DFT results

1. WSSe [P-3m1], biaxially strained by +3% in the (0001) plane, cell otherwise fixed: LDA (VWN) theoretical lowest direct band-gap energy E_dir 1.359 eV [lab value: WSSe (alloy, P63/mmc): optical gap = 1.77 eV (1 layer, micro-photoluminescence peak)]
2. SnSiO4 [P2]: HSE06@PBE theoretical lowest direct band-gap energy E_dir 4.443 eV
3. Bi2Te2S [R3m]: HSE06@PBE theoretical lowest direct band-gap energy E_dir 0.967 eV [lab value: Bi2Te2S (R-3m): band gap = 0.22 eV (polycrystal, from the Seebeck coefficient against temperature)]
4. Ge2NBr, isolated sheet: HSE06@PBE theoretical lowest direct band-gap energy E_dir 1.687 eV
5. Cd2ZnTe3 [P3m1]: GW (G0W0@PBE) theoretical lowest direct band-gap energy E_dir 1.428 eV
6. γ-Ge3N4 [Fd-3m], +1.5% biaxial strain in the (001) plane, other dimensions held: r2SCAN0 theoretical lowest direct band-gap energy E_dir 4.227 eV
7. Mo2SSe3 [P3m1], ε_biax = +1% in the (0001) plane: PBE+D3(BJ) theoretical lowest direct band-gap energy E_dir 1.100 eV
8. hexagonal Ge2Bi2Te5 [P-3m1]: HSE06@PBE theoretical lowest direct band-gap energy E_dir 1.023 eV
9. K2HgO2 [I4/mmm], biaxially strained by -3% in the (110) plane, cell otherwise fixed: HSE06@PBE theoretical lowest direct band-gap energy E_dir 3.831 eV
10. MgO [Fm-3m], 5 GPa: HSE06 theoretical lowest direct band-gap energy E_dir 6.795 eV [lab value: MgO (rocksalt, Fm-3m) at ambient pressure: band gap = 7.77 eV (300 K)]
11. Pb2TiSnO6 [Fm-3m]: PBE0 theoretical lowest direct band-gap energy E_dir 4.878 eV
12. LiInSe2 [P-4m2]: PBEsol0 theoretical lowest direct band-gap energy E_dir 2.585 eV [lab value: LiInSe2 (Pna21): band gap = 2.86 eV]
13. SnAsSe3, isolated sheet, in-plane uniaxial ε = +4.8%, ⊥ shortest lattice translation, other dimensions kept constant: HSE03 theoretical lowest direct band-gap energy E_dir 1.261 eV
14. CdZnGa4O8 [F-43m], uniaxial ε_[110] = +2.4%, ε⊥ = 0: HSE06@PBE theoretical lowest direct band-gap energy E_dir 3.376 eV
15. HfGeO4 [Cmmm]: GW (G0W0@PBE) theoretical lowest direct band-gap energy E_dir 3.131 eV
16. Sr2ZrTiO6 [I4/m]: HSE06 theoretical lowest direct band-gap energy E_dir 4.232 eV
17. CdZn3S2Se2 [R3m]: r2SCAN+D3(BJ) theoretical lowest direct band-gap energy E_dir 1.850 eV
18. Sb2Se2Te [R3m], +1.5% biaxial strain in the (0001) plane: GW (G0W0@PBE) (remark: doubtful: the step to a band edge, which was taken from another method's bands, may not hold here) theoretical lowest direct band-gap energy E_dir 0.182 eV
19. Sr2ZrSnO6 [P4/m], ε_biax = +2% in the (001) plane: PBEsol theoretical lowest direct band-gap energy E_dir 3.631 eV
20. Ga3P2As [P-4m2], uniaxial ε_[100] = +2.25%, ε⊥ = 0: PBE0@PBE theoretical lowest direct band-gap energy E_dir 2.543 eV
21. InGaAs2 [Aem2]: r2SCAN theoretical lowest direct band-gap energy E_dir 0.390 eV [lab value: Ga0.5In0.5As (alloy, F-43m): band gap = 0.75 eV]
22. InSe [R3m], ε_biax = +1.5% in the (0001) plane: B3LYP theoretical lowest direct band-gap energy E_dir 0.951 eV [lab value: unstrained InSe (rhombohedral, R3m): smallest direct gap = 1.35 eV]
23. Ca2ZrSnO6 [Pmm2]: HSE06@PBE theoretical lowest direct band-gap energy E_dir 4.767 eV
24. InGa3Se3S [P3m1], +1.5% axial strain in the [1-100] direction: PBE0+D3(BJ)-ATM theoretical lowest direct band-gap energy E_dir 1.891 eV